Simulation summary

| Compound | Symmetry | System | Theory | Result | observed |
|---|---|---|---|---|---|
| δ-HfN | - | - | PBEsol | density of electronic states g(E) within roughly 0.4 eV on either side of the Fermi level 0.298 states/eV per atom | - |
| PdAuSn₈ | P2/c | superlattice, 2/2 stacking | vdW-DF-cx | density of electronic states g(E) within roughly 0.4 eV on either side of the Fermi level 0.397 states/eV per atom | - |
| PdAu₂Se | Cmcm | - | TPSS | density of electronic states g(E) within roughly 0.4 eV on either side of the Fermi level 0.367 states/eV per atom | - |
| 1T-VTe₂ | - | - | rev-vdW-DF2 | density of electronic states g(E) within roughly 0.4 eV on either side of the Fermi level 0.851 states/eV per atom; near-EF spin polarization 21.05 %; maximum spin magnetic moment on a single atom 0.776 Bohr magnetons | - |
| V₅Cu | P4/mmm | - | LDA | density of electronic states g(E) within roughly 0.4 eV on either side of the Fermi level 1.282 states/eV per atom | - |
| CoPdPt₆Si₄ | Pm | - | optB88-vdW | density of electronic states g(E) within roughly 0.4 eV on either side of the Fermi level 0.340 states/eV per atom | - |
| Ir₃SiGe | P2/m | superlattice, 1/1 stacking | r²SCAN | density of electronic states g(E) within roughly 0.4 eV on either side of the Fermi level 0.221 states/eV per atom | - |
| ZrNbVMn | P4/mmm | superlattice, 1/1 stacking | PBEsol | density of electronic states g(E) within roughly 0.4 eV on either side of the Fermi level 0.993 states/eV per atom | - |
| TiVB₂ | Amm2 | superlattice, 1/1 stacking | PBEsol | density of electronic states g(E) within roughly 0.4 eV on either side of the Fermi level 0.444 states/eV per atom | - |
| LiSmTeSe | R-3m | superlattice, 2/2 stacking | PBEsol | density of electronic states g(E) within roughly 0.4 eV on either side of the Fermi level 2.050 states/eV per atom; near-EF spin polarization 88.91 %; maximum spin magnetic moment on a single atom 5.255 Bohr magnetons | - |
| SnPbTe₂ | P-6m2 | superlattice, 2/2 stacking | HSE06 | density of electronic states g(E) within roughly 0.4 eV on either side of the Fermi level 0.088 states/eV per atom | - |
| Ag₂SnP₂ | P-3m1 | - | WC | density of electronic states g(E) within roughly 0.4 eV on either side of the Fermi level 0.406 states/eV per atom | - |
| hexagonal close-packed Ni | - | - | LDA | density of electronic states g(E) within roughly 0.4 eV on either side of the Fermi level 1.648 states/eV per atom; near-EF spin polarization -64.78 %; maximum spin magnetic moment on a single atom 0.638 Bohr magnetons | Ni (Fm-3m): ordered moment = 0.6 μB (for Ni, reduced to saturation at 0 K) |
| CuPtAl₃ | P2/m | superlattice, 1/1 stacking | r2SCAN+SOC | density of electronic states g(E) within roughly 0.4 eV on either side of the Fermi level 0.192 states/eV per atom | - |
| Cr₂Ga | I4/mmm | - | PBEsol | density of electronic states g(E) within roughly 0.4 eV on either side of the Fermi level 0.789 states/eV per atom; polycrystalline shear modulus in the Voigt-Reuss-Hill approximation 105.8 GPa; elastic stiffness constant C11 355.9 GPa; elastic stiffness constant C12 149.4 GPa; elastic stiffness constant C13 146.8 GPa; elastic stiffness constant C33 303.2 GPa | - |
| Cr₂TiTe₄ | C2/m | - | PBEsol | density of electronic states g(E) within roughly 0.4 eV on either side of the Fermi level 0.630 states/eV per atom; near-EF spin polarization 28.89 %; maximum spin magnetic moment on a single atom 3.029 Bohr magnetons | - |
| ordered Ta₂.₅Nb₂.₅Mn | Pmmm | superlattice, 1/1 stacking | AM05 | density of electronic states g(E) within roughly 0.4 eV on either side of the Fermi level 1.048 states/eV per atom | - |
| Fe₆RuIr | P-6m2 | superlattice, 1/1 stacking | LDA | density of electronic states g(E) within roughly 0.4 eV on either side of the Fermi level 1.207 states/eV per atom | - |
| ZrNbC | P-3m1 | superlattice, 4/4 stacking | HSEsol | density of electronic states g(E) within roughly 0.4 eV on either side of the Fermi level 0.425 states/eV per atom | - |
| NbMoS4 | R-3m | 1 + 1 superlattice | r²SCAN | density of electronic states g(E) within roughly 0.4 eV on either side of the Fermi level 0.460 states/eV per atom | - |
| TaSeS | P3m1 | superlattice, 3/3 stacking | MS-B86bl | density of electronic states g(E) within roughly 0.4 eV on either side of the Fermi level 0.476 states/eV per atom | - |
| Fe₂Co₄AlGa | P4/nmm | superlattice, 2/2 stacking | TASK | density of electronic states g(E) within roughly 0.4 eV on either side of the Fermi level 0.490 states/eV per atom; near-EF spin polarization -31.04 %; maximum spin magnetic moment on a single atom 3.075 Bohr magnetons | - |
| Zn₄Ga₂MgAl | C2/m | superlattice, 2/2 stacking | r2SCAN+D4 | density of electronic states g(E) within roughly 0.4 eV on either side of the Fermi level 0.287 states/eV per atom | - |
| ScPtPdZn | I-4m2 | - | LDA (VWN) | density of electronic states g(E) within roughly 0.4 eV on either side of the Fermi level 0.407 states/eV per atom | - |